DFT results

Al$_{4}$NAs$_{2}$Sb [Pmm2, orthorhombic] | PET-OMAD-S (machine-learned potential) | V/N 20.1 Å³ per atom
SiGe [P3m1], +2.4% biaxial strain in the (0001) plane | GFN1-xTB (tight binding) | V/N 23.9 Å³ per atom
BiFeO$_{3}$ [R3m, rhombohedral] | MACE-MPA-0 (machine-learned potential) | V/N 13.7 Å³ per atom; vs measured: BiFeO3 (R3c): volume = 12.36 Å³/atom (296 K, diffraction)
InAs [Pa-3] | r2SCAN+rVV10 | V/N 25.8 Å³ per atom; vs measured: InAs (F-43m): volume = 27.79 Å³/atom (diffraction)
Ni$_{7}$Al$_{2}$Ga$_{2}$ [P$\bar{6}$m2, hexagonal] | MACE-MPA-0 (machine-learned potential) | V/N 12.5 Å³ per atom
TaNbO$_{5}$ [P2$_{1}$/m, monoclinic], +0.8% biaxial strain in the (001) plane | PET-MAD-S 1.6 (machine-learned potential) | V/N 14.0 Å³ per atom
C11b NbSi$_{2}$ | r2SCAN meta-GGA | V/N 14.7 Å³ per atom; vs measured: NbSi2 (P6222): volume = 14.60 Å³/atom (diffraction)
Ba$_{2}$ZrTiO$_{6}$ [Amm2, orthorhombic] | MACE-MPA-0 (machine-learned potential) | V/N 14.6 Å³ per atom